Computed values

Crystal; Space group; Case; Theory; Remark; Result; observed
LaY7O12; #24; -; r2SCAN meta-GGA; -; "root-mean-square displacement of La along one axis at 0 K 0.031 angstrom; root-mean-square displacement of Y along one axis at 0 K 0.034 angstrom; root-mean-square displacement of O along one axis at 0 K 0.055 angstrom"; -
RbZnVF6; #74; -; r²SCAN+U; -; "d_NN(V–F) 1.91 angstrom; d_NN(Zn–F) 1.97 angstrom; d_NN(Rb–F) 2.97 angstrom"; -
Sn2GeF8; #12; -; r²SCAN+rVV10; -; atomic volume 15.6 Å^3/atom; -
MoP2O8; #18; -; r²SCAN+rVV10 and r²SCAN; -; "maximum thickness-shear electromechanical coupling coefficient k² 0.1 %; maximum effective transverse piezoelectric coefficient e_31,f 0.06 C m⁻²; (e_31,f²/ε)_max 0.05 GPa"; -
SrAuSi3; #107; -; PBEsol + spin-orbit coupling; -; "square root of the mean-square Fermi velocity 0.83 ×10⁶ m/s; logarithmic average phonon frequency ω_log 19 meV; coupling-weighted RMS phonon energy 26 meV; product λ⟨ω²⟩ of electron-phonon coupling strength and mean-square phonon energy 280 meV²; median phonon energy weighted by α²F(ω)/ω 18 meV; maximum phonon energy 45 meV"; -
AlSe; P-6m2; -; r²SCAN and r²SCAN+rVV10; -; "refractive index n_⊥ for polarisation normal to c 2.538; index of refraction for c-polarized light 2.224"; -
MnIn2Se3S; #1; 300 K; r²SCAN+rVV10; -; "cubic-to-harmonic force ratio in percent at classical thermal displacements 20; percent 4-phonon contribution to τ⁻¹ of heat-carrying phonons 11; tunnelling contribution as a percentage of thermal conductivity 1"; -
Na3Sr3GaAs4; #186; -; r²SCAN+rVV10 and r²SCAN; -; "maximum thickness-shear electromechanical coupling coefficient k² 1.5 %; maximum effective transverse piezoelectric coefficient e_31,f 0.31 C m⁻²; (e_31,f²/ε)_max 0.69 GPa"; -
LiAg3O2; #72; -; r2SCAN meta-GGA; -; "root-mean-square displacement of Li along one axis at 0 K 0.085 angstrom; root-mean-square displacement of Ag along one axis at 0 K 0.045 angstrom; root-mean-square displacement of O along one axis at 0 K 0.060 angstrom"; -
TlAs2O6; #162; positive charge carriers (holes); r²SCAN + spin-orbit coupling; -; "thermopower at 600 K for a doping level of 1e+18 cm⁻³ 761 μV/K; thermopower at 600 K for a doping level of 1e+19 cm⁻³ 562 μV/K; thermopower at 600 K for a doping level of 1e+20 cm⁻³ 365 μV/K; thermopower at 600 K for a doping level of 1e+21 cm⁻³ 170 μV/K"; -
Ag(BF4)F; #85; -; r2SCAN meta-GGA; -; "d_NN(B–F) 1.40 angstrom; d_NN(Ag–F) 2.02 angstrom"; -
Cu2InGaS4; #121; positive charge carriers (holes); r²SCAN + spin-orbit coupling; The undoped crystal's own electrons and holes change the coefficient by 10 μV/K or more up to 10¹⁸ per cm³ at 600 K and up to 10¹⁹ at 900 K, and the second set's often at heavier doping and lower temperature too. Those values, of which some even have their sign reversed, hang on the gap, and on giving electrons and holes the same relaxation time. r2SCAN usually makes a gap too narrow. HSE06 gives these bands a gap of 1.42 eV; peak τ-scaled power factor σS²/τ at 300 K under the constraint abs(S) ≥ 100 μV K⁻¹ 14 ×10¹⁰ W/(m K² s); -
BeSnP2; I-42d; -; r2SCAN meta-GGA; -; "orientation-averaged linear CTE (1000 K) 7.4 10⁻⁶/K; orientation-averaged linear CTE (1300 K) 7.5 10⁻⁶/K"; -
CrUO4; #60; -; r²SCAN+U; without LO-TO splitting; top zone-centre optical mode 725 cm⁻¹; -
LaAl(PO4)2; #147; -; r2SCAN meta-GGA; -; static dielectric constant 16.1; -
DyNiBi; #216; -; r2SCAN meta-GGA; -; static dielectric constant 22.6; -
HgZn2Se3; #9; positive charge carriers (holes); r²SCAN + spin-orbit coupling; The undoped crystal's own electrons and holes change the coefficient by 10 μV/K or more up to 10¹⁸ per cm³ at 900 K, and the second set's often at heavier doping and lower temperature too. Those values hang on the gap, and on giving electrons and holes the same relaxation time. r2SCAN usually makes a gap too narrow. HSE06 gives these bands a gap of 1.32 eV; "thermopower at 900 K for a doping level of 1e+18 cm⁻³ 511 μV/K; thermopower at 900 K for a doping level of 1e+19 cm⁻³ 472 μV/K; thermopower at 900 K for a doping level of 1e+20 cm⁻³ 282 μV/K; thermopower at 900 K for a doping level of 1e+21 cm⁻³ 126 μV/K"; -
Ni3Pt4Al; #139; -; GGA-PBEsol; -; "ħω_p (majority spin) 2.9 eV; e–ph coupling parameter λ_maj of majority-spin electrons 0.16; majority-spin transport electron-phonon coupling constant 0.18; ω_p for minority-spin electrons 2.8 eV; minority-spin density of states at the Fermi level 0.81 per eV per atom; minority-spin electron-phonon coupling constant λ 0.37"; -
InGeWO6; #102; -; r²SCAN+U; -; "square root of the c-axis mean-square displacement (MSD) of In at 298 K 0.054 angstrom; rms displacement of In perpendicular to c at 298 K 0.063 angstrom; square root of the c-axis mean-square displacement (MSD) of Ge at 298 K 0.052 angstrom; rms displacement of Ge perpendicular to c at 298 K 0.057 angstrom; square root of the c-axis mean-square displacement (MSD) of W at 298 K 0.046 angstrom; rms displacement of W perpendicular to c at 298 K 0.052 angstrom"; -
pyrochlore-type PbTcO3; -; -; r2SCAN meta-GGA; without LO-TO splitting; top zone-centre optical mode 673 cm⁻¹; -
Sn3PS4F3; R3; -; HSE06 hybrid DFT; -; "optical permittivity ε_opt 4.18; real part of the refractive index 2.05; double refraction 0.157; normal-incidence reflectance below the band gap 0.118; electronic polarizability 35.1 Å³ per formula unit"; -
KNaWO2F4; P4/nmm; -; r2SCAN meta-GGA; "has imaginary modes; without LO-TO splitting"; top zone-centre optical mode 943 cm⁻¹; KNaWO2F4 (alloy, P4/nmm): highest zone-centre phonon 991 cm⁻¹ (ATR infrared spectroscopy)
Na2AgSb; #63; -; r²SCAN and r²SCAN+rVV10; -; frequency of the highest polar LO mode 218 cm⁻¹; -
1T-RhTe2; -; -; r²SCAN+rVV10; -; N(E_F) with SOC 0.50 per eV per atom; -